First-principles data

## tetragonal gadolinia (P-4m2)
hybrid DFT (HSE06) results
maximum spin magnetic moment on a single atom: 6.842 Bohr magnetons

## CsCoO2 (Cmce)
DFT (r2SCAN) results
maximum spin magnetic moment on a single atom: 2.730 Bohr magnetons
expt.: ordered moment = 2.628 μB (for Co, 300 K, neutron powder diffraction)

## tetragonal La2FeAlO6 (P4/mmm), at p = 3 GPa
RPBE results
remark: doubtful
maximum spin magnetic moment on a single atom: 2.396 Bohr magnetons

## tetragonal MgMnTe2 (P-4m2), +2.4% uniaxial deformation along [001]
r2SCANh results
maximum spin magnetic moment on a single atom: 4.453 Bohr magnetons

## orthorhombic BaFe2P2I2 (Immm), -0.5% uniaxial deformation along [100]
DFT-PBEsol results
maximum spin magnetic moment on a single atom: 1.207 Bohr magnetons
E_strain: 0.100 meV/atom
uniaxial stress σ (positive in tension): -0.299 GPa

## trigonal GdY2N3 (P-3m1)
WC results
maximum spin magnetic moment on a single atom: 6.940 Bohr magnetons

## rhombohedral ScCrFeCoO6 (R3)
DFT-PBEsol results
maximum spin magnetic moment on a single atom: 3.635 Bohr magnetons

## tetragonal Ta4FeP (P4/mcc)
DFT-PBE results
maximum spin magnetic moment on a single atom: 0.000 Bohr magnetons

## trigonal CdMnSe2 (P3m1)
hybrid DFT (HSE06) results
maximum spin magnetic moment on a single atom: 4.530 Bohr magnetons

## orthorhombic Hf2ZrVO8 (Cmmm), -3.6% biaxial (001) strain at constant perpendicular cell length
SCAN results
maximum spin magnetic moment on a single atom: 0.961 Bohr magnetons

## CsMn2F7 (Cmmm)
DFT (r2SCAN) results
maximum spin magnetic moment on a single atom: 3.750 Bohr magnetons

## trigonal CdCuCoF6 (P-31c)
DFT (r2SCAN) results
maximum spin magnetic moment on a single atom: 2.820 Bohr magnetons

## rhombohedral CdMnTi2O6 (R3)
LDA+U results
maximum spin magnetic moment on a single atom: 4.566 Bohr magnetons

## cubic strontium nickel molybdate (Fm-3m), at p = 4.5 GPa
DFT-PBEsol results
maximum spin magnetic moment on a single atom: 1.592 Bohr magnetons
expt.: Sr2NiMoO6 (I4/m) at ambient pressure: ordered moment = 1.88 μB (for Ni, 20 K, neutron powder diffraction)

## trigonal LiCaCrF6 (P-31c)
PBEsol+U results
maximum spin magnetic moment on a single atom: 2.769 Bohr magnetons

## monoclinic Cd2MnZnTe4 (Cm), +3% uniaxial deformation along [100]
DFT-PBE results
maximum spin magnetic moment on a single atom: 4.122 Bohr magnetons
E_strain: 4.557 meV/atom
uniaxial stress σ (positive in tension): 1.420 GPa

## monoclinic chromium diiodide (P21), biaxially strained by +1.5% in the (010) plane
SCAN results
maximum spin magnetic moment on a single atom: 3.805 Bohr magnetons
expt.: unstrained CrI2 (Cmc21): ordered moment = 2.95 μB (for Cr, 8 K, time-of-flight neutron powder diffraction)

## LiNiZrO4 (Pmc21)
PBE+U results
maximum spin magnetic moment on a single atom: 1.300 Bohr magnetons

## MnZnTe2 (P-4m2)
DFT-PBEsol results
remark: not the ground state
maximum spin magnetic moment on a single atom: 4.107 Bohr magnetons
E − E(P-3m1): -93.11 meV/atom

## Fe4Ta2O9 (P1)
PBE+U results
maximum spin magnetic moment on a single atom: 3.750 Bohr magnetons

## monoclinic Li7Mn4CoO12 (C2), biaxially strained by +1% in the (001) plane
DFT (LDA) results
remark: not the ground state
maximum spin magnetic moment on a single atom: 3.282 Bohr magnetons

## cubic Mn3HgTe4 (P-43m), at p = 2 GPa
DFT-PBE results
maximum spin magnetic moment on a single atom: 4.869 Bohr magnetons

## CoSO4 (Cmcm)
DFT-PBE results
maximum spin magnetic moment on a single atom: 2.509 Bohr magnetons
expt.: ordered moment = 3.3 μB (α, for Co, 4.2 K)

## monoclinic Ca2Ti2MnO8 (C2/m), biaxially strained by +2% in the (001) plane
DFT (r2SCAN) results
maximum spin magnetic moment on a single atom: 2.490 Bohr magnetons